TiGa7 (Fm-3m, no. 225), biaxial ε∥ = -1%, (001) plane by PBEsol → mean atomic volume 16.4 Å³/atom
H8N2ClF (F-43m, no. 216), at 2.5 GPa by WC → mean atomic volume 7.1 Å³/atom
N-niobium(V) oxide (C2/m, no. 12), biaxial ε∥ = -3.6%, (001) plane by PBEsol (remark: doubtful: the cell isn't fully relaxed) → mean atomic volume 13.2 Å³/atom; vs measured: unstrained Nb2O5 (C2/c): volume = 11.91 Å³/atom (diffraction)
Ga4As3P (P-43m, no. 215) by GFN1-xTB (tight binding) → mean atomic volume 23.6 Å³/atom
VWMnGe (F-43m, no. 216) by LDA (remark: not the ground state; doubtful) → mean atomic volume 12.9 Å³/atom
Au2TeBr6 (R-3, no. 148) by vdW-DF-cx → mean atomic volume 27.7 Å³/atom
PbHgSSe (P2/m, no. 10) by MS0 → mean atomic volume 25.0 Å³/atom
ScGaInYN4 (Pm, no. 6) by LAK → mean atomic volume 15.3 Å³/atom
CaSnC2O6 (R-3, no. 148), biaxial ε∥ = +3%, (0001) plane by r2SCAN → mean atomic volume 13.3 Å³/atom
MgV2O2F8 (C2/m), +2% biaxial strain in the (001) plane by r2SCAN+D3(BJ) → mean atomic volume 14.0 Å³/atom
CuAu-ordered Ga2PAs (P-4m2, no. 115) by r2SCAN+rVV10 → mean atomic volume 21.3 Å³/atom
ZnTaVO6 (Cm, no. 8) by HSE06 → mean atomic volume 11.8 Å³/atom
Ge3SeTe2 (Immm) by PET-OMAD-S (machine-learned potential) → mean atomic volume 24.3 Å³/atom
PtCo3Ni (R3m, no. 160) by EAM (force field) → mean atomic volume 11.8 Å³/atom
C18H16O4S2 (P2_1/c, no. 14), at 4 GPa by LDA → mean atomic volume 7.8 Å³/atom; vs measured: C18H16O4S2 (P21/c) at ambient pressure: volume = 10.39 Å³/atom (293 K, diffraction)
La2NiCu (Amm2, no. 38) by r2SCAN → mean atomic volume 24.1 Å³/atom